{"compound": "Al1 As1 Ga1 Sb1", "space_group": "P3m1", "method": "PET-MAD-S 1.6 (machine-learned potential)", "bulk elastic modulus [GPa]": 56}
{"compound": "fcc Cu", "expt.": "volume 11.81 Å³/atom (diffraction)", "method": "DFT-PBE", "mean atomic volume [A^3/atom]": 12.1}
{"compound": "L12 MnPt3", "expt.": "volume 14.83 Å³/atom (diffraction)", "method": "PET-OMat-S (machine-learned potential)", "mean atomic volume [A^3/atom]": 15.1}
{"compound": "Au1 Cl4 Sc1", "space_group": "C2/m", "method": "PBE+D3(BJ)", "mean atomic volume [A^3/atom]": 26.0}
{"compound": "RuCoNiGe6", "space_group": "Imm2", "method": "PET-OMat-S (machine-learned potential)", "lowest optical phonon frequency at Γ (imaginary shown as negative) [1/cm]": 82.47}
{"compound": "In2GaSb3", "space_group": "Imm2", "method": "PET-OMat-S (machine-learned potential)", "remark": "without LO-TO splitting", "highest-frequency Γ mode without LO–TO splitting [1/cm]": 191}
{"compound": "Hf1 O6 Sn1 Zn2", "space_group": "R3", "system": "+1.6% biaxial strain in the (10-10) plane", "method": "DFT-PBE", "c lattice constant [Å]": 14.64, "mass per unit volume [g/cm³]": 7.164, "mean NN distance [Å]": 1.993, "minimum first-shell distance around Hf [Å]": 2.067, "longest Hf–neighbour distance in the first coordination sphere [Å]": 2.172, "relative change in the (10-10) interplanar spacing [%]": -0.811}
{"compound": "BeGeAs2", "space_group": "R3m", "system": "on the lattice of BeSnAs2", "method": "HSE03", "computed band gap [eV]": 0.00}